| formula | symmetry | case | observed | functional | remark | result |
|---|---|---|---|---|---|---|
| O₄SiZr | Cmmm | - | O4SiZr (I41/amd): volume = 10.94 Å³/atom (diffraction) | revPBE | - | mean atomic volume 10.7 A^3/atom |
| Sn2HfTiO6 | Pmm2 | on the lattice of Ge2HfTiO6 | - | DFT-PBE | doubtful: the result may have an error that comes from the set-up or the analysis | m_e* 1.34 m₀ |
| AlGaNP | P3m1 | - | - | DFT-PBEsol | - | a-axis length 3.457 Å; cell parameter along the c axis 5.808 Å; density 3.913 g/cm³; ⟨d_NN⟩ 2.057 Å; d_min(Al–first shell) 2.044 Å; maximum first-shell Al–neighbour separation r_max 2.044 Å |
| CdO₅Zn₄ | I4̄m2 | - | - | SevenNet-0 (machine-learned potential) | - | compression modulus 122 GPa |
| Cl₄PbSn | - | isolated sheet, uniaxial ε = +2% along the shortest lattice translation | - | DFT-PBEsol | - | E_strain 0.605 meV/atom; 2D uniaxial stress σ (positive in tension) 0.316 N/m |
| Bi2Br2ClI3 | - | sheet | - | DFT-PBEsol | - | theoretical E_g 2.67 eV |
| Sc2GeHfO7 | Cm | - | - | mBJ | - | m_e* 2.37 m₀ |
| Rb6Mn2O7 | P21/c | - | - | DFT (r2SCAN) | - | total magnetic moment per atom 0.00 μB per atom |
| Si₂TaZr | Pmm2 | - | - | DFT-PBE | doubtful: the average over energy may be far from the value at the Fermi level itself, and can even change the other way | mean density of states in a window of roughly ±0.2 eV centred on E_F 0.541 states/eV per atom |
| Ba2LaNbO6 | C2/m | -0.8% biaxial strain in the (010) plane | - | DFT (r2SCAN) | - | maximum first-shell La–neighbour separation r_max 2.385 Å; lattice strain perpendicular to the (010) planes 0.715 % |
| SiGe | Cm | +1% biaxial strain in the (001) plane | - | DFT-PBE | - | mean atomic volume 22.4 A^3/atom |
| AuAgSn3 | C2 | +3% uniaxial strain along [100] | - | DFT (r2SCAN) | - | mean density of states in a window of roughly ±0.2 eV centred on E_F 0.383 states/eV per atom; axial stress under uniaxial loading (tensile positive) 0.584 GPa |
| KLiTaNbO6 | R3 | - | - | DFT-PBEsol | - | heat of formation -2.64 eV per atom |
| ReS₄Ta | P6̄m2 | - | - | DFT (LDA) | - | mean density of states in a window of roughly ±0.2 eV centred on E_F 0.706 states/eV per atom; maximum local spin moment 0.000 Bohr magnetons |
| AuSn2 | I4/mmm | -1.2% biaxial strain in the (001) plane | unstrained AuSn2 (Pbca): volume = 23.72 Å³/atom (diffraction) | PET-MAD-S 1.6 (machine-learned potential) | - | mean atomic volume 23.2 A^3/atom |
| Co | Fm3̄m | - | Debye temperature = 410 K (cubic); Co (P63/mmc): longitudinal speed of sound = 5.73 km/s (298 K), transverse speed of sound = 3.04 km/s | DFT-PBEsol | doubtful | longitudinal sound velocity v_l (polycrystalline) 6.623 km s⁻¹; transverse elastic wave velocity in the polycrystal 3.574 km s⁻¹; elastic Debye temperature θ_D 544.4 K |
| Ga₂GeTe₄ | R3m | - | - | DFT (LDA) | doubtful | mean density of states in a window of roughly ±0.2 eV centred on E_F 0.266 states/eV per atom |
| Fe₄Mn | I4/mmm | under biaxial strain of -2% in the (001) plane | - | DFT-PBE | doubtful | mean density of states in a window of roughly ±0.2 eV centred on E_F 1.240 states/eV per atom; spin polarization around the Fermi energy -2.42 %; maximum local spin moment 1.602 Bohr magnetons; E_strain 41.13 meV/atom; mean in-plane stress (negative in compression) -11.05 GPa |
| HfO₈Si₂Zr | I4̄m2 | +3% (001) biaxial strain, out-of-plane dimension fixed | - | DFT (LDA) | - | E_strain 27.79 meV/atom; mean in-plane stress (negative in compression) 12.80 GPa |
| B₆P | R3̄m | under 1.5 GPa pressure | - | DFT-PBE | without LO-TO splitting | highest Γ-point phonon frequency 1050 1/cm |
| NbO₈W₂ | Cmmm | - | - | DFT-PBE | - | heat of formation -2.25 eV per atom |
| MnTe | I-4m2 | - | - | DFT (LDA) | - | total magnetic moment per atom 0.00 μB per atom |
| Li₂O₂Pd | Immm | under uniaxial strain of -1.5% in the [010] direction | unstrained Li2O2Pd (Immm): volume = 10.41 Å³/atom (diffraction) | MACE-MPA-0 (machine-learned potential) | - | mean atomic volume 10.7 A^3/atom |
| Zn2SSe | P3m1 | +1% biaxial strain in the (11-20) plane | - | DFT (r2SCAN) | - | mean atomic volume 21.4 A^3/atom |